## MgCN2 (space group No. 166)
PET-MAD-S 1.6 (machine-learned potential) results
V/N: 10.9 A^3/atom

## Zn2PbSiN4 (space group No. 6)
GGA-PBEsol results
incompressibility: 120 GPa

## Nb3IrNi2 (space group P4/mmm)
SevenNet-l3i5 (machine-learned potential) results
remark: doubtful: it relaxed to a cell whose proportions differ from the given one's by over 8%
V/N: 15.3 A^3/atom

## Pb4SO3 (space group No. 6)
rVV10 results
ΔH_f: -0.95 eV atom⁻¹

## In2AlP3 (space group Imm2)
GGA-PBEsol results
V/N: 23.6 A^3/atom

## double perovskite Ba2ScTaO6 (space group Fm-3m)
HSE results
theoretical band gap: 4.70 eV
measured: band gap = 4.66 eV (powder, diffuse reflectance)

## Zr2Ru3In intermetallic (space group No. 123), fixed Ta2Ru3In cell
HSE results
density of states within about 0.2 eV of the Fermi energy: 0.289 states/eV per atom

## lanthanum aluminum indium oxide La2AlInO6 (space group No. 148)
CAM-B3LYP results
V/N: 12.5 A^3/atom